DFT results

hexagonal Mo3Se8W in P-6m2 ((0001) in-plane biaxial strain of -2%) was studied in HSE06+D3, where its electron effective mass m* equals 0.45 m_0.
Within HSE06, tetragonal CuGaSiTe4 in I-4 is found to have a computed band gap of 1.8 eV.
Within MACE-MPA-0 (machine-learned potential), tetragonal Hf5Ni4Rh in P4/mmm is found to have an E_f of -0.5 eV per atom.
Within HSE06+D3(BJ), 3R-NbS2 (at a pressure of 2 GPa) is found to have a DOS within ~0.2 eV of E_F of 0.649 states/eV per atom and a Fermi-surface average of v_F of 3.242 10⁵ m/s.
Within r2SCAN, monoclinic CuGeO3 in P21/c ((001) in-plane biaxial strain of +3%) is found to have an average volume per atom of 11 Å³/atom. As measured, unstrained CuGeO3 (Pmma) has a volume of 11.98 Å³/atom (diffraction).
Within HSE06, tetragonal As2La2O2TiZn in P-4m2 (uniaxial [100] strain of +1.5%) is found to have an average volume per atom of 19 Å³/atom.
monoclinic Cd2MgS6Zn3 in Pm was studied in PBEsol, where its electron effective mass m* equals 0.17 m_0.
triclinic InNbO4 in P-1 was studied in r2SCAN, where its energy per atom referenced to the P2/c atomic arrangement equals 63.00 meV per atom.
Within r2SCAN, Cd3MnTe4 in R3m is found to have a hole effective mass (harmonic mean over directions) of 0.260 m_0 and a maximum site-projected spin moment of 4.444 μB.
Within HSEsol, tetragonal Ir4Ni3V in I4/mmm is found to have a computed band gap of 0.0 eV.
AlSBr in R3m was studied in MS0 (remark: doubtful: it includes the strain energy of another functional's geometry), where its E_f equals -1.2 eV per atom.
Mg4S2SeTe in P3m1 was studied in MACE-MPA-0 (machine-learned potential), where its single-crystal elastic constant C44 equals 14.83 GPa, its Poisson's ratio (Voigt–Reuss–Hill average) equals 0.344, its polycrystalline longitudinal sound velocity equals 4.799 km s⁻¹, its polycrystalline transverse sound velocity equals 2.342 km s⁻¹ and its θ_D from the mean sound velocity equals 261.3 K.
NpGa3 in Pm-3m was studied in LDA, where its net magnetic moment μ equals 0.0 μB/atom.
Sc5HfN6 in C2/m (-1.5% uniaxial strain along [100], other dimensions held) was studied in r2SCAN, where its mean nearest-neighbor separation equals 2.220 angstrom, its d_min(Hf–first shell) equals 2.201 angstrom and its largest Hf–ligand distance in the first coordination shell equals 2.216 angstrom.
Within PET-OMat-S (machine-learned potential), magnesiocoulsonite (MgO4V2) (remark: not the ground state) is found to have a bulk modulus B of 161 GPa.
Within PBEsol, Bi2WO6 in Aea2 (+2% biaxial strain in the (100) plane, other dimensions held) (remark: doubtful) is found to have an electron effective mass m* of 1.30 m_0.
Within r2SCAN, orthorhombic MgNb2S4 in Imm2 (at a pressure of 4 GPa) is found to have a bulk modulus B of 112 GPa.
Within MACE-MPA-0 (machine-learned potential), monoclinic AsBaSb in P21/m (uniaxial [001] strain of +1%) is found to have an average volume per atom of 33 Å³/atom.
alpha-Co in P63/mmc (spin spiral with a rotation angle of 90°) was studied in AM05, where its DOS within ~0.4 eV of E_F equals 1.673 states/eV per atom, its maximum site-projected spin moment equals 1.290 μB and its E − E(parallel-spin start) equals 119.9 meV per Co atom. As measured, Co (P63/mmc) has an ordered moment of 1.71 μB (powder, for Co).
monoclinic S2Se2VZr in C2/m was studied in r2SCAN+D3(BJ), where its average volume per atom equals 22 Å³/atom.
orthorhombic CO2 in Pbcn ((100) in-plane biaxial strain of -0.75%) was studied in rVV10, where its electron effective mass m* equals 0.71 m_0.
monoclinic Nb2S10Sn3 in C2/m was studied in r2SCAN+rVV10+SOC (remark: doubtful: the cells may differ in a second way, such as a distortion that only some of them made, so their differences needn't come from the stated change), where its computed band gap equals 0.2 eV.
Within HSE06, tetragonal CuFeS2 in I-4 is found to have a net magnetic moment μ of 0.0 μB/atom.
rhombohedral FeO2Pd in R-3m (fixed PdCoO2 cell) was studied in r2SCAN, where its net magnetic moment μ equals 0.6 μB/atom.